Simulation summary

Experiment gives HgCr2S4 (Fd-3m) an optical gap of 1.4 eV (optical absorption edge). According to r2SCAN with independent particles and HSE06's gap, where absorption reaches 1 per μm, HgCr₂S₄ in Fd-3m, No. 227 (on the r2SCAN structure) (remark: by direct transitions alone, 0.23 eV above the indirect gap) has a computed optical gap E_opt of 1.24 eV.

In experiments on BaCu2GeS4 (P3121), the band gap is 2.47 eV (powder). According to r2SCAN0, BaCu₂GeS₄ in P3₁21, No. 152 (on the r2SCAN structure) has a computed bandgap energy of 3.27 eV.

As measured, Ba5Nb4O15 (P-3m1) has a band gap of 3.59 eV (powder, UV-vis diffuse reflectance). At the r2SCANh level, Ba₅Nb₄O₁₅ in P-3m1, No. 164 shows a computed bandgap energy of 4.05 eV.

In experiments on RhGa (Pm-3m), the formation enthalpy is -146 kJ/mol (give or take 0.024, by direct synthesis calorimetry). According to PBE, B2 RhGa in Pm-3m has an enthalpy of formation of -0.66 eV/atom.

At the LDA level, alpha-NbO2 in I41/a (remark: of the electrons alone, at long wavelengths) shows a refr. index of 3.94 and an optical birefringence of 0.289.

In experiments on GaV4S8 (F-43m), the bulk modulus is 116.3 GPa (single crystal, 295 K, single-crystal synchrotron X-ray diffraction in a diamond anvil cell). At the SCAN level, cubic GaV₄S₈ shows a K0 of 80 GPa.

Measurements on NbCo2 (Fd-3m) find a volume of 12.95 Å³/atom (diffraction). At the rVV10 level, cubic Laves phase NbCo₂ shows a cell volume per atom of 12.9 Å³ per atom.

In the lab, Mg2Sn (Fm-3m) shows a shear modulus of 34.2 GPa (Voigt average from measured stiffnesses), a C11 of 82.4 GPa (300 K) and a C12 of 20.8 GPa (sound velocities). According to HSE06+D3, antifluorite Mg2Sn in Fm-3m has an aggregate shear modulus of 38.9 GPa, an isotropic modulus of elasticity E of 93.1 GPa, a Poisson's ratio of a randomly oriented polycrystal of 0.198, an elastic stiffness c11 of 94.9 GPa, an elastic stiffness c12 of 29.6 GPa and an elastic stiffness c13 of 29.6 GPa.